Calculated properties

crystal  symmetry  theory  remark  result  lab value
MoTe2  P63mc  r²SCAN+rVV10  -  gap slope with pressure -108 meV/GPa; computed gap slope with log volume 3.22 eV; computed least direct gap slope with log volume -0.32 eV; hydrostatic bulk modulus 29.9 GPa  MoTe2 (P63/mmc): bulk modulus 39.41 GPa (powder, synchrotron X-ray diffraction in a diamond anvil cell)
Y<sub>4</sub>Zr<sub>3</sub>O<sub>12</sub>  P-1  r²SCAN  -  gap slope with pressure 12.3 meV/GPa; computed gap slope with log volume -2.05 eV; computed least direct gap slope with log volume -2.98 eV; hydrostatic bulk modulus 167 GPa  -
CaCrP<sub>2</sub>O<sub>7</sub>  P-1  r²SCAN+U  -  gap slope with pressure -49.4 meV/GPa; computed gap slope with log volume 3.33 eV; computed least direct gap slope with log volume 3.62 eV; log moment slope with log volume 0.05; hydrostatic bulk modulus 67.4 GPa  -
(NH<sub>4</sub>)<sub>2</sub>Cu<sub>3</sub>(PO<sub>3</sub>F)<sub>4</sub>  P2<sub>1</sub>/c  r²SCAN+rVV10  -  gap slope with pressure 4.2 meV/GPa; computed gap slope with log volume -0.16 eV; computed least direct gap slope with log volume -0.20 eV; log moment slope with log volume 0.00; hydrostatic bulk modulus 38.7 GPa  -
Ba<sub>6</sub>Ti<sub>5</sub>OS<sub>15</sub>  C222<sub>1</sub>  r²SCAN  -  gap slope with pressure -41.1 meV/GPa; computed gap slope with log volume 2.09 eV; computed least direct gap slope with log volume 2.09 eV; hydrostatic bulk modulus 50.9 GPa  -
Na<sub>2</sub>Cu<sub>2</sub>ZrS<sub>4</sub>  C2/m  r²SCAN  -  gap slope with pressure -35.7 meV/GPa; computed gap slope with log volume 1.87 eV; computed least direct gap slope with log volume 1.87 eV; hydrostatic bulk modulus 52.6 GPa  -
BaMo(PO<sub>4</sub>)<sub>2</sub>  P-3  r²SCAN+U  -  gap slope with pressure 50.1 meV/GPa; computed gap slope with log volume -2.70 eV; computed least direct gap slope with log volume -1.24 eV; log moment slope with log volume 0.03; hydrostatic bulk modulus 54.0 GPa  -
cubic ZnS  -  r²SCAN  -  gap slope with pressure 58.7 meV/GPa; computed gap slope with log volume -4.61 eV; computed least direct gap slope with log volume -4.61 eV; hydrostatic bulk modulus 78.6 GPa  pressure slope of the gap 56 meV/GPa (sphalerite), bulk modulus 77.6 GPa (zincblende)
C<sub>10</sub>H<sub>6</sub>Cl<sub>6</sub>CoN<sub>2</sub>  P-4b2  r²SCAN+rVV10  -  gap slope with pressure -34.0 meV/GPa; computed gap slope with log volume 0.59 eV; computed least direct gap slope with log volume 0.59 eV; log moment slope with log volume 0.02; hydrostatic bulk modulus 17.3 GPa  -
SrBiCr<sub>2</sub>O<sub>6</sub>  P1  r²SCAN+U  -  gap slope with pressure -21.0 meV/GPa; computed gap slope with log volume 2.97 eV; computed least direct gap slope with log volume 1.92 eV; log moment slope with log volume 0.33; hydrostatic bulk modulus 141 GPa  -
AlNbVO<sub>6</sub>  P4<sub>2</sub>nm  r²SCAN+U  -  gap slope with pressure -0.7 meV/GPa; computed gap slope with log volume 0.17 eV; computed least direct gap slope with log volume 0.30 eV; log moment slope with log volume 0.48; hydrostatic bulk modulus 240 GPa  -
Tl<sub>3</sub>VO<sub>4</sub>  Imm2  r²SCAN  -  gap slope with pressure -156 meV/GPa; computed gap slope with log volume 4.04 eV; computed least direct gap slope with log volume 2.98 eV; hydrostatic bulk modulus 25.8 GPa  -
C<sub>6</sub>H<sub>16</sub>N<sub>2</sub>O<sub>6</sub>P<sub>2</sub>Pb  C2/c  r²SCAN+rVV10  -  gap slope with pressure 23.1 meV/GPa; computed gap slope with log volume -0.52 eV; computed least direct gap slope with log volume -0.48 eV; hydrostatic bulk modulus 22.5 GPa  -
Y<sub>2</sub>O<sub>2</sub>(O<sub>2</sub>)  C2/m  r²SCAN  -  gap slope with pressure -15.2 meV/GPa; computed gap slope with log volume 2.19 eV; hydrostatic bulk modulus 145 GPa  -
In4SeS3  Pmn21  r²SCAN+rVV10  -  gap slope with pressure -430 meV/GPa; computed gap slope with log volume 6.26 eV; computed least direct gap slope with log volume 3.48 eV; hydrostatic bulk modulus 14.6 GPa  -
Ba<sub>2</sub>BiGa<sub>11</sub>O<sub>20</sub>  Cm  r²SCAN  -  gap slope with pressure 59.5 meV/GPa; computed gap slope with log volume -5.79 eV; computed least direct gap slope with log volume -6.03 eV; hydrostatic bulk modulus 97.4 GPa  -
PtSiSb  Pbca  r²SCAN  -  gap slope with pressure 3.8 meV/GPa; computed gap slope with log volume -0.51 eV; computed least direct gap slope with log volume -0.76 eV; hydrostatic bulk modulus 134 GPa  -
Ag2MgO4  I41/a  r²SCAN  -  gap slope with pressure 5.5 meV/GPa; computed gap slope with log volume -0.61 eV; computed least direct gap slope with log volume -0.61 eV; hydrostatic bulk modulus 112 GPa  -
Nd<sub>2</sub>O<sub>2</sub>Se  P-3m1  r²SCAN  4f levels left out  gap slope with pressure 15.6 meV/GPa; computed gap slope with log volume -1.69 eV; computed least direct gap slope with log volume -3.26 eV; hydrostatic bulk modulus 108 GPa  -
orthorhombic CaSnO<sub>3</sub>  -  r²SCAN  -  gap slope with pressure 59.2 meV/GPa; computed gap slope with log volume -9.84 eV; computed least direct gap slope with log volume -10.3 eV; hydrostatic bulk modulus 166 GPa  bulk modulus 166 GPa (powder, ultrasonic interferometry)
BaAl<sub>4</sub>O<sub>7</sub>  C2/c  r²SCAN  -  gap slope with pressure 40.8 meV/GPa; computed gap slope with log volume -4.39 eV; computed least direct gap slope with log volume -4.37 eV; hydrostatic bulk modulus 107 GPa  -
Y3CuSnSe7  P63  r²SCAN  -  gap slope with pressure 26.5 meV/GPa; computed gap slope with log volume -1.41 eV; computed least direct gap slope with log volume -1.42 eV; hydrostatic bulk modulus 53.2 GPa  -
ordered Ba<sub>0.5</sub>Sr<sub>0.5</sub>TiN<sub>2</sub>  P4mm  r²SCAN  -  gap slope with pressure -18.3 meV/GPa; computed gap slope with log volume 2.08 eV; computed least direct gap slope with log volume 0.93 eV; hydrostatic bulk modulus 113 GPa  -
antifluorite K<sub>2</sub>S  -  r²SCAN+rVV10  -  gap slope with pressure 115 meV/GPa; computed gap slope with log volume -2.45 eV; computed least direct gap slope with log volume -3.45 eV; hydrostatic bulk modulus 21.3 GPa  -
C<sub>12</sub>H<sub>19</sub>NO<sub>4</sub>  P2<sub>1</sub>  r²SCAN+rVV10  -  gap slope with pressure -75.0 meV/GPa; computed gap slope with log volume 1.22 eV; computed least direct gap slope with log volume 1.23 eV; hydrostatic bulk modulus 16.3 GPa  -
C<sub>14</sub>H<sub>26</sub>N<sub>2</sub>O<sub>8</sub>  C2  r²SCAN+rVV10  -  gap slope with pressure -17.7 meV/GPa; computed gap slope with log volume 0.35 eV; computed least direct gap slope with log volume 0.55 eV; hydrostatic bulk modulus 19.6 GPa  -
Y<sub>3</sub>Mg<sub>2</sub>TiS<sub>8</sub>  R-3m  r²SCAN  -  gap slope with pressure -23.7 meV/GPa; computed gap slope with log volume 1.63 eV; computed least direct gap slope with log volume 0.57 eV; log moment slope with log volume 0.23; hydrostatic bulk modulus 69.0 GPa  -
NiSnO<sub>3</sub>  R-3  r²SCAN+U  -  gap slope with pressure 15.4 meV/GPa; computed gap slope with log volume -2.79 eV; computed least direct gap slope with log volume -2.56 eV; log moment slope with log volume 0.00; hydrostatic bulk modulus 181 GPa  -
Mg<sub>2</sub>TiO<sub>2</sub>(BO<sub>3</sub>)  Pbam  r²SCAN+U  -  gap slope with pressure -14.7 meV/GPa; computed gap slope with log volume 2.42 eV; computed least direct gap slope with log volume 2.39 eV; log moment slope with log volume 0.16; hydrostatic bulk modulus 165 GPa  -
GdMoO<sub>4</sub>  I4<sub>1</sub>/amd  r²SCAN+U  -  gap slope with pressure -3.9 meV/GPa; computed gap slope with log volume 0.51 eV; computed least direct gap slope with log volume 0.21 eV; log moment slope with log volume 0.03; hydrostatic bulk modulus 130 GPa  -
GaSb<sub>4</sub>F<sub>13</sub>  I-4  r²SCAN  -  gap slope with pressure -182 meV/GPa; computed gap slope with log volume 4.07 eV; computed least direct gap slope with log volume 3.43 eV; hydrostatic bulk modulus 22.4 GPa  -
cubic CaSiO<sub>3</sub> perovskite  -  r²SCAN  -  gap slope with pressure 65.8 meV/GPa; computed gap slope with log volume -16.0 eV; computed least direct gap slope with log volume -16.6 eV; hydrostatic bulk modulus 244 GPa  bulk modulus 232 GPa (perovskite, X-ray diffraction compression)